DFT results

When chromium vanadium oxide (Cr3VO6) (R-3, #148) is calculated with r2SCAN+U+rVV10, the bulk modulus is 236 GPa.

We ran r2SCAN on titanium niobium oxide (TiNb2O6) (P4_2/mnm, #136) and found that its bulk modulus is 246 GPa.

When rhenium manganese copper silicide (ReMn2CuSi5) (Imm2, #44) is calculated with r2SCAN, the bulk modulus is 228 GPa.

We ran r2SCAN on BaSr3Cu2O6 (Pmm2) and found that its bulk modulus is 102 GPa.

We ran r2SCAN on Tl2Si2O5 (Fm-3, #202) and found that its bulk modulus is 23 GPa.

When nickel hafnium telluride (Ni2HfTe2) (Pnma, #62) is calculated with r2SCAN, the bulk modulus is 32 GPa.

We ran r2SCAN on Ni3PdSi4 (Pm) and found that its bulk modulus is 176 GPa.

We ran r2SCAN+rVV10 on Ge4Te3Se (R3m) and found that its bulk modulus is 29 GPa.

When zirconium ruthenium carbide (ZrRu3C) (Pm-3m, #221) is calculated with r2SCAN, the bulk modulus is 277 GPa.

In experiments on HfTiO4 (columbite-type (alpha-PbO2), disordered cations, Pbcn), the bulk modulus is 147 GPa (ceramic, 300 K, high-pressure x-ray diffraction). We ran r2SCAN on HfTiO4 (P21) and found that its bulk modulus is 205 GPa.

We ran r2SCAN on yttrium nitride (Y3N2) (Pnma, #62) and found that its bulk modulus is 109 GPa.

When chromium titanium oxide (Cr2TiO5) (C2/c, #15) is calculated with r2SCAN+U, the bulk modulus is 204 GPa.

When lanthanum scandate (Imma, #74) is calculated with r2SCAN, the bulk modulus is 163 GPa.

We ran r2SCAN on Al7Si2P7 (R3m, #160) and found that its bulk modulus is 89 GPa.

When gallium bismuth antimonide (Ga4BiSb3) (P-43m, #215) is calculated with r2SCAN, the bulk modulus is 50 GPa.

When strontium magnesium zinc oxide (SrMgZn2O4) (Pmn2_1, #31) is calculated with r2SCAN, the bulk modulus is 110 GPa.

When cesium copper oxide (CsCuO) (Cmcm, #63) is calculated with r2SCAN+U, the bulk modulus is 23 GPa.

We ran r2SCAN on thallium ruthenium fluoride (Tl4RuF6) (R-3c, #167) and found that its bulk modulus is 34 GPa.

When yttrium gallium telluride (YGaTe2) (R-3m, #166) is calculated with r2SCAN+rVV10, the bulk modulus is 36 GPa.

When CsPd2P2 (I4/mmm) is calculated with r2SCAN, the bulk modulus is 37 GPa.

When GeO2 (Pbcn) is measured, the bulk modulus is 256 GPa (powder, diamond-anvil X-ray diffraction). When α-PbO2-type germania (Pbcn, #60) is calculated with r2SCAN, the bulk modulus is 263 GPa.

We ran r2SCAN+rVV10 on lithium indium gallium telluride (Li4InGa3Te8) (P-4, #81) and found that its bulk modulus is 30 GPa.

We ran r2SCAN+rVV10 on indium aluminum antimonide (In2Al3Sb5) (C2, #5) and found that its bulk modulus is 53 GPa.

When LaNiO3 (R-3c) is measured, the bulk modulus is 188 GPa (powder, room-temperature measurement). We ran r2SCAN on lanthanum nickel oxide (LaNiO3) (R-3c, #167) and found that its bulk modulus is 187 GPa.